Task: estimate the DFT-PBEsol result for tetragonal Ba₂S₃ (I4₁md, No. 109) (+4.5% [001] uniaxial strain).
Answer: electron effective mass m* 0.60 m_0

Task: estimate the DFT-PBE result for tetragonal Cd₂Cu₃Co₃N₂ (P-4m2, No. 115) (ε_biax = +1.6% in the (001) plane).
Answer: length of lattice vector a 3.960 Å, cell length c 7.738 Å, D_calc 8.487 g/cm3, mean nearest-neighbor separation 2.108 Å, minimum first-shell distance around Co 1.880 Å and maximum first-shell Co–neighbour separation r_max 1.980 Å

Q: What does rev-vdW-DF2 give for trigonal PbSiCSn (P3m1, No. 156)?
A: The ΔHf is 0.32 eV atom⁻¹.

Task: estimate the DFT-PBE result for orthorhombic Cu₃BaO₄ (Cmmm, No. 65) (ε_biax = +3% in the (001) plane).
Answer: DOS within ~0.2 eV of EF 0.411 states/eV per atom, E_strain 26.42 meV atom⁻¹ and average in-plane stress (tensile positive) 8.671 GPa

Q: What does PET-OMAD-S (machine-learned potential) give for Ca2YCP (P4/mmm) (remark: without LO-TO splitting)?
A: The highest phonon wavenumber at q = 0 (without LO–TO splitting) is 427 cm^-1.

Task: estimate the DFT-PBE result for ZnHgTe2 (R3m) (-1% biaxial strain in the (0001) plane) (remark: without LO-TO splitting).
Answer: highest phonon wavenumber at q = 0 (without LO–TO splitting) 165 cm^-1

Q: What does DFT-PBEsol give for tetragonal Ni₃CoFe₂Mn₂ (P4mm, No. 99) (under 20 GPa)?
A: The length of lattice vector a is 2.362 Å, the cell length c is 13.91 Å, the D_calc is 9.773 g/cm3, the mean nearest-neighbor separation is 2.358 Å, the minimum first-shell distance around Ni is 2.362 Å and the maximum first-shell Ni–neighbour separation r_max is 2.436 Å.

Task: estimate the MACE-MPA-0 (machine-learned potential) result for HfTaTiVSi8 (Cm).
Answer: volume per atom 14.6 A^3/atom

Q: What does SevenNet-l3i5 (machine-learned potential) give for Ni3Al4 (C2/m) (-1% uniaxial strain along [010])?
A: The volume per atom is 14.0 A^3/atom.

Q: What does SCAN give for cubic HAlO₂ (Pa-3, No. 205) (+2.4% strain along the [001] axis, no transverse cell relaxation)?
A: The theoretical minimum direct band gap is 6.179 eV.

Q: What does DFT-PBEsol give for rhombohedral HfAl₂PbO₆ (R32, No. 155)?
A: The volume per atom is 10.4 A^3/atom.

Q: What does PBEsol+D3 give for a two-dimensional (2D) nanosheet of Bi₄Te₃Se₃?
A: The ionization potential (IP) is 5.74 eV.

Q: What does PET-OMat-S (machine-learned potential) give for C40 tantalum digermanide (remark: without LO-TO splitting)?
A: The highest phonon wavenumber at q = 0 (without LO–TO splitting) is 238 cm^-1.

Q: What does AM05+U give for orthorhombic Ge₃TiO₈ (Cmmm, No. 65) (remark: doubtful: it relaxed to a cell whose proportions differ from the given one's by over 8%)?
A: The volume per atom is 9.6 A^3/atom.

Q: What does DFT-HSE06 give for rock salt scandium(III) nitride?
A: The theoretical VBM–CBM gap is 0.91 eV.
Experiment gives it a band gap of 0.9 eV.

Task: estimate the DFT-PBE result for tetragonal SnPbLa₂O₆ (I4/m, No. 87).
Answer: volume per atom 15.9 A^3/atom

Q: What does DFT-PBEsol give for monoclinic Pt₃IrSi₄ (Pm, No. 6) (-1% [001] uniaxial strain)?
A: The length of lattice vector a is 5.480 Å, the b-axis lattice constant is 3.608 Å, the cell length c is 5.890 Å, the D_calc is 12.69 g/cm3, the mean nearest-neighbor separation is 2.405 Å and the minimum first-shell distance around Ir is 2.394 Å.

Q: What does DFT-r2SCAN give for La2Y2Lu2O9 (P3m1) (+1.2% uniaxial strain along [0001])?
A: The volume per atom is 14.3 A^3/atom.

Q: What does PET-OMat-S (machine-learned potential) give for orthorhombic InSr₂SbS₆ (Pmm2, No. 25)?
A: The ΔHf is -0.90 eV atom⁻¹.

Q: What does MACE-MPA-0+D3(BJ) (machine-learned potential) give for trigonal Cd₃Se₂Te (P3m1, No. 156) (ε_biax = +1% in the (0001) plane)?
A: The lowest Γ-point phonon frequency excluding acoustic modes (imaginary reported as negative) is 25.82 cm^-1.

Q: What does PW91 give for cubic Ni₅Hf (F-43m, No. 216) (under 10 GPa)?
A: The DOS within ~0.2 eV of EF is 1.081 states/eV per atom, the spin polarization around the Fermi energy is -17.44 % and the maximum site-projected spin moment is 0.209 μB.

Q: What does PET-MAD-S 1.6 (machine-learned potential) give for tetragonal Zn₃Ba₂As₂O₂ (I4/mmm, No. 139) (ε_biax = +3% in the (100) plane)?
A: The volume per atom is 20.0 A^3/atom.

Task: estimate the DFT-PBEsol result for clausthalite (lead monoselenide).
Answer: volume per atom 28.3 A^3/atom
Experiment gives it a volume of 28.71 Å³/atom (diffraction).

Q: What does GFN1-xTB (tight binding) give for 3C-SiC (F-43m) (+1.5% uniaxial strain along [110])?
A: The volume per atom is 11.4 A^3/atom.
In the lab, unstrained SiC (F-43m) shows a volume of 10.35 Å³/atom (diffraction).